DFT results

Crystal; Symmetry; Case; Theory; Remark; Static dielectric constant ε_0; observed
trigonal Ga2ScN3; P3m1, trigonal; same cell size and shape as Ga2AlN3; DFT-PBEsol; -; 10.4; -
cubic Cs2SeBr6 (cesium hexabromoselenate); Fm-3m, cubic; -0.5% isotropic strain within the (001) plane; DFT-PBEsol; -; 8.2; -
rhombohedral ordered Mg0.5Cd0.5S; R3m, rhombohedral; -3% isotropic strain within the (10-10) plane; DFT-PBEsol; -; 7.8; -
monoclinic Mg5Zn2O7; C2/m, monoclinic; under uniaxial strain of +3% in the [010] direction; DFT-PBEsol; -; 15.8; -
Pb2SnTiO6; P4mm; -; DFT-PBE; -; 57.8; Pb2SnTiO6 (alloy, P4mm): static permittivity = 941 (298 K, capacitance bridge)
trigonal ordered Sc0.5Ga0.5N; P3m1, trigonal; -; DFT-PBE; -; 13.3; -
cubic LiF (lithium fluoride); Fm-3m, cubic; under uniaxial strain of +1.6% in the [001] direction; DFT (LDA); -; 8.2; unstrained LiF (Fm-3m): static permittivity = 9 (298 K, dc)
trigonal ordered ZnS0.5Se0.5; P3m1, trigonal; +1.2% isotropic strain within the (0001) plane; DFT-PBEsol; -; 9.9; -
hexagonal CsLiSO4 (cesium lithium sulfate); P6_3, hexagonal; -; DFT-PBE; -; 6.1; -
orthorhombic ordered Mg0.5Zn0.5O; Pmmn, orthorhombic; under biaxial strain of +2% in the (010) plane, other dimensions fixed; DFT-PBEsol; -; 20.4; -
cubic KBr (potassium bromide); Pm-3m, cubic; at p = 8 GPa; DFT-PBEsol; -; 5.4; KBr (Fm-3m) at ambient pressure: static permittivity = 4.88 (300 K)
trigonal CaCdZnS3; P3m1, trigonal; +1% isotropic strain within the (0001) plane; DFT-PBE; -; 9.9; -
vacancy-ordered double perovskite Cs2SnCl6; Fm-3m; +0.8% uniaxial strain along [001]; DFT-PBEsol; -; 6.1; -
wurtzite boron arsenide; -; under biaxial strain of +2.4% in the (0001) plane, other dimensions fixed; DFT-PBEsol; -; 10.0; -
trigonal ordered CdS0.5Se0.5; P3m1, trigonal; under uniaxial strain of +3% in the [0001] direction; DFT-PBE; doubtful; 11.6; -
trigonal TiPBr; P3m1, trigonal; -0.5% isotropic strain within the (0001) plane; PBE+D3(BJ); doubtful; 28.6; -
HfO2; P42/nmc; -1% biaxial strain in the (001) plane; DFT-PBEsol; doubtful; 45.1; unstrained HfO2 (phase not stated): static permittivity = 25 (298 K)
orthorhombic lithium indium diselenide; -; -1% isotropic strain within the (010) plane; DFT-PBEsol; -; 8.8; unstrained LiInSe2 (orthorhombic, Pna21): static permittivity = 8.5
monoclinic ScTaO4 (scandium tantalate); Pc, monoclinic; -; DFT-PBEsol; -; 22.2; -
calcite-type sodium nitrate; -; +0.75% isotropic strain within the (0001) plane; DFT-PBEsol; -; 5.5; unstrained NaNO3 (R-3c): static permittivity = 5.18 (static or low frequency)
orthorhombic ordered Ge0.5Si0.5O2; Cmmm, orthorhombic; +2.4% isotropic strain within the (001) plane; DFT-PBEsol; -; 14.7; -
trigonal ordered Sc0.5In0.5N; P3m1, trigonal; -; DFT-PBE; -; 13.3; -
trigonal SnSSe; P-3m1, trigonal; -1.6% isotropic strain within the (0001) plane; PBE+D3(BJ); doubtful; 17.3; -
tetragonal CdGaAlSe4; I-4, tetragonal; same cell size and shape as ZnGaAlSe4; DFT-PBEsol; -; 10.2; -